With PBE+D3(BJ), we obtain for rhombohedral Sb2S3 (space group R-3m, #166) (-0.5% biaxial strain parallel to (0001)) a relative change in the (0001) interplanar spacing of 0.490 %. Calculations on orthorhombic Sr2ZnS3 (space group Pnma, #62) (-1.2% biaxial strain parallel to (001)) with DFT (PBE) yield a lattice constant a of 8.433 Å, a b of 4.045 Å, a lattice parameter c of 16.67 Å, a mass per unit volume of 3.934 g/cm^3, an average nearest-neighbor distance of 2.564 Å and a minimum first-shell distance around S of 2.337 Å. Experiment gives Sr2ZnS3 (Pnma) a = 8.458, b = 4.069, c = 16.401 Å (powder, on the paper's own axes). With DFT (PBE), we obtain for tetragonal ordered W0.25Mo0.75 (space group P4/mmm, #123) a DOS within ~0.2 eV of E_F of 0.549 states/eV per atom. With DFT (PBEsol), we obtain for orthorhombic HAlO2 (space group Pmn2_1, #31) an atomic volume of 7.0 Å3/atom. Experimentally, it has a volume of 7.05 Å³/atom (diffraction). With DFT (r2SCAN), we obtain for hexagonal Li4CuAsF3 (space group P6/mmm, #191) (uniaxially strained by +2.25% along [0001]) a DOS within ~0.2 eV of E_F of 0.462 states/eV per atom. With DFT (PBE), we obtain for CaZnNI (space group R3m) a theoretical lowest direct bandgap of 0.212 eV. With DFT-LDA, we obtain for orthorhombic SnGeSSe (space group Pmc2_1, #26) an average electron effective mass of 0.34 m₀. Calculations on trigonal Pb6SeTe5 (space group P-3m1, #164) (uniaxially strained by -1% along [11-20]) with DFT (r2SCAN) yield an energy difference ΔE with respect to the unstrained lattice of 0.538 meV/atom and a stress along the uniaxial loading direction (positive for tension) of -0.503 GPa. Calculations on an atomically thin sheet of ZrS2 with DFT (PBEsol) (remark: without LO-TO splitting) yield a highest-frequency Γ mode without LO–TO splitting of 359 cm^-1. Calculations on orthorhombic Y2Ru2GeSi (space group Pmn2_1, #31) (uniaxially strained by +1% along [100]) with PET-OMat-S (machine-learned potential) yield an energy difference ΔE with respect to the unstrained lattice of 0.642 meV/atom and a stress along the uniaxial loading direction (positive for tension) of 1.133 GPa. With DFT-LDA, we obtain for alpha-quartz SiO2 (space group P3121) an atomic volume of 11.4 Å3/atom. In experiments on SiO2 (P3121), the volume is 12.54 Å³/atom (diffraction). Calculations on tetragonal CaSrTi2O6 (space group P4/mmm, #123) with DFT-LDA yield a theoretical VBM–CBM gap of 1.71 eV.